First-principles data

r²SCAN predicts that Sr4Ni3As (strontium nickel arsenide) (Pmm2) has an electronic DOS in a window of about ±0.2 eV centered on the Fermi energy of 0.534 states/eV per atom.
PET-MAD-S 1.6 (machine-learned potential) gives CsY2TlS4 (cesium yttrium thallium sulfide) (P-6m2) an average volume per atom of 27.7 Å³/atom.
When Mg3N2 (Ia-3) is measured, the formation enthalpy is -461.2 kJ/mol (298 K). RPA@r2SCAN gives anti-La2O3-type trimagnesium dinitride a ΔE_f of -0.80 eV/atom.
GGA-PBEsol predicts that Sn5STe4 (Imm2) (+1.5% isotropic strain within the (100) plane) has an energy difference ΔE with respect to the unstrained lattice of 3.447 meV atom⁻¹ and an avg. in-plane stress (+ = tension) of 1.199 GPa.
GGA-PBEsol predicts that Mg3Zn3Se5Te (P3m1) has a ρ of 4.342 g/cm³, an average nearest-neighbour interatomic distance of 2.496 Å, an a of 4.143 Å, a c of 20.36 Å and an average of the 4 shortest interatomic distances from the Zn site of 2.509 Å.
GGA-PBEsol predicts that CaLaFe4Ge4 (calcium lanthanum iron germanide) (P4/mmm) has an elastic tensor component C13 of 90.15 GPa, an elastic tensor component C33 of 138.8 GPa, an elastic tensor component C44 of 64.58 GPa, a max. atomic spin moment m_s of 0.614 Bohr magnetons, a Poisson's ratio (Voigt–Reuss–Hill average) of 0.299 and an aggregate compressional wave velocity V_P of 5.117 km s⁻¹.
HSE predicts that the Ti-W-Ir compound Ti5W4Ir (P4/mmm) has an electronic DOS in a window of about ±0.2 eV centered on the Fermi energy of 0.951 states/eV per atom, a shear modulus (VRH average) of 54.07 GPa, a Young's modulus (Voigt–Reuss–Hill average) of 149.8 GPa, an elastic tensor component C11 of 280.5 GPa, an elastic tensor component C12 of 212.4 GPa and an elastic tensor component C13 of 173.9 GPa.
SCAN+rVV10 gives PbSn2Se2Te (P3m1) an electron effective mass of 0.41 m₀.
SevenNet-0 (machine-learned potential) predicts that Ni3CuAl3 (R3m) has an elastic tensor component C44 of 51.38 GPa, a Poisson's ratio (Voigt–Reuss–Hill average) of 0.357, an aggregate compressional wave velocity V_P of 5.978 km s⁻¹, a speed of sound (shear waves, polycrystal) of 2.822 km s⁻¹ and a Debye characteristic temperature from elastic data of 401.9 K.
MACE-MPA-0 (machine-learned potential) gives Eu4La4Sb3As (Amm2) a ΔE_f of -0.91 eV/atom.
evGW0@r2SCAN gives LaAlSe2 (lanthanum aluminum selenide) (Cm) a theoretical band gap of 1.24 eV.
DFT-LDA gives the Rh-Co compound RhCo5 (C2/m) an electronic DOS in a window of about ±0.2 eV centered on the Fermi energy of 1.460 states/eV per atom, a spin polarization near E_F of -30.89 % and a max. atomic spin moment m_s of 1.682 Bohr magnetons.
mTASK gives Sc2TeS (R3m) (remark: doubtful: the k-mesh, or the interpolation on it, may be too coarse) an electronic DOS in a window of about ±0.2 eV centered on the Fermi energy of 0.197 states/eV per atom and an average Fermi velocity of 2.922 10⁵ m/s.
r2SCAN+rVV10 gives InAl4AsSb4 (I-4) (at 1 GPa) an average volume per atom of 28.3 Å³/atom.
Experimentally, C6H16O14 (P-1) has a volume of 7.50 Å³/atom (295 K, diffraction). rVV10 predicts that C6H16O14 (P-1) has an average volume per atom of 7.4 Å³/atom.
GGA-PBEsol predicts that Fe3Ni (Immm) (at 2 GPa) has a net spin moment of 2.05 μB per atom.
GGA-PBEsol gives CuZn2Ge (copper zinc germanide) (P63/mmc) an electronic DOS in a window of about ±0.2 eV centered on the Fermi energy of 0.355 states/eV per atom.
GFN1-xTB (tight binding) predicts that WSe2 (Pmn21) (at 8 GPa) has an electronic DOS in a window of about ±0.4 eV centered on the Fermi energy of 0.288 states/eV per atom and an enthalpy difference with respect to the P-6m2 structure of -96.27 meV atom⁻¹.
rMS-RPBEl predicts that the Cr-Zn compound CrZn (P4/nmm) (up-up-down-down spin configuration) has a max. atomic spin moment m_s of 0.000 Bohr magnetons and a relative energy (ferromagnetic start = 0) of 0.000 meV per Cr atom.
r2SCAN+SOC gives ZrFeSb (P63mc) a net spin moment of 0.45 μB per atom.
WC predicts that the Ru-Cu-Al compound Ru2CuAl6 (C2/m) has an electronic DOS in a window of about ±0.2 eV centered on the Fermi energy of 0.208 states/eV per atom.
PBEsol+DMFT gives CaMn2O5 (Pmmn) (+3% uniaxial strain along [001], other dimensions held) a theoretical band gap of 1.55 eV.
r2SCAN+rVV10 gives TaCoRu (P63/mmc) an average volume per atom of 13.5 Å³/atom.
HSE gives Ga5Sb3N7As (P3m1) (remark: doubtful: it includes the strain energy of another functional's geometry) a ΔE_f of 0.18 eV/atom.